Calculations on Co2CuNb (space group P4/mmm) with LDA (remark: without LO-TO splitting) yield a highest optical phonon frequency at Γ of 286 1/cm.
Calculations on Ag4Au3CuSb4 (space group I-42m) with PET-MAD-S 1.6 (machine-learned potential) yield a transverse sound velocity vt of the polycrystalline aggregate of 1.108 km s⁻¹ and a Debye temperature from elastic constants of 135.8 K.
With PBEsol, we obtain for C54 titanium disilicide (space group Fddd) (-1.2% uniaxial strain parallel to [001]) a V/N of 13.7 Å³ per atom. In the lab, unstrained TiSi2 (Fddd) shows a volume of 14.14 Å³/atom (diffraction).
With r2SCAN, we obtain for RuPdGaAl (space group F-43m) a formation enthalpy of -0.65 eV per atom.
With SG4, we obtain for Al4AsBa2Si3 (space group P-4m2) (remark: without LO-TO splitting) a highest optical phonon frequency at Γ of 343 1/cm.
Calculations on SrAc2S2H4 (space group I4/mmm) with r2SCAN yield a lowest optical phonon frequency at Γ (imaginary shown as negative) of 58.50 1/cm.
With r2SCAN+D3(BJ)-ATM, we obtain for O6Sr2TiZr (space group C2/m) (remark: without LO-TO splitting) a highest optical phonon frequency at Γ of 824 1/cm.
With rVV10, we obtain for HfS6SnTi (space group R3) (remark: doubtful: the gap is so narrow that the bands may be inverted) a direction-averaged hole mass mh (harmonic mean) of 0.757 m₀.
Calculations on AlAs4GaInV (space group Pm) (+2.4% uniaxial strain parallel to [100]) with SevenNet-0 (machine-learned potential) yield a V/N of 25.2 Å³ per atom.
With LDA, we obtain for NbPd2Al (space group P4/mmm) (remark: without LO-TO splitting) a highest optical phonon frequency at Γ of 323 1/cm.
With PBEsol, we obtain for VZn7 (space group Fm-3m) an average DOS within approximately ±0.2 eV of the Fermi level of 0.359 states/eV per atom, a Hill-averaged shear modulus GH of 41.32 GPa, a polycrystalline Young's modulus (Hill) of 110.2 GPa, a c11 of 138.7 GPa, a c12 of 95.83 GPa and a c44 of 64.00 GPa.
With HSE06, we obtain for tellurium dioxide (space group Fdd2) (remark: doubtful: it relaxed to a cell whose proportions differ from the given one's by over 8%) a V/N of 16.2 Å³ per atom. In experiments on TeO2 (P41212), the volume is 14.70 Å³/atom (diffraction).
With PET-OMAD-S (machine-learned potential), we obtain for PPd3Y (space group I4mm) (remark: without LO-TO splitting) a highest optical phonon frequency at Γ of 422 1/cm.
With HSE06, we obtain for clausthalite (lead selenide) (sheared by +1.5% between the [110] and [001] axes) a theoretical Eg^dir of 0.777 eV, an E_strain of 0.393 meV atom⁻¹ and a τ_shear of 0.286 GPa. In the lab, unstrained PbSe (rocksalt, Fm-3m) shows a smallest direct gap of 0.29 eV (300 K).
With PBEsol, we obtain for Al2GaN3 (space group P3m1) ((0001) plane strained biaxially by +1%) an E_strain of 2.888 meV atom⁻¹ and an average in-plane stress (σxx + σyy)/2 (tensile > 0) of 4.571 GPa.
With PBEsol, we obtain for GaAl2B2Sb5 (space group R3m) (remark: without LO-TO splitting) a highest optical phonon frequency at Γ of 564 1/cm.
Calculations on ordered In0.25Ga0.75As (space group Pmm2) with LDA yield a V/N of 23.5 Å³ per atom.
With PET-OMAD-S (machine-learned potential), we obtain for SrCaNI (space group P63mc) a bulk modulus B0 of 49 GPa.
Calculations on PdPtS8Sn2 (space group P-1) with r2SCAN+rVV10 (remark: doubtful: it includes the strain energy of another functional's geometry) yield a ΔE_mix vs. C2/m PdSnS4 and C2/m PtSnS4 of 0.064 meV atom⁻¹.
With r2SCAN+D3(BJ), we obtain for orthorhombic antimony trisulfide (+1% uniaxial strain parallel to [001]) a theoretical Eg^dir of 1.628 eV. Measurements on unstrained Sb2S3 (Pnma) find a smallest direct gap of 1.72 eV (single crystal, optical absorption).
Calculations on RbHgScF6 (space group P312) (+1.2% uniaxial strain along [11-20]) with PBEsol yield a static dielectric constant κ of 8.0.
Calculations on AgGa2LiTe4 (space group I-4) (+2.4% uniaxial strain parallel to [110]) with PBEsol yield an E_strain of 2.052 meV atom⁻¹ and a longitudinal stress in uniaxial tension (+) or compression (−) of 0.920 GPa.
Calculations on hcp lead (space group P6_3/mmc) with PET-OMat-S (machine-learned potential) yield a V/N of 32.4 Å³ per atom. Experimentally, it has a volume of 29.31 Å³/atom (diffraction).
Calculations on Ag4PdPt (space group Pmmm) with HSE06 yield a bulk modulus B0 of 122 GPa.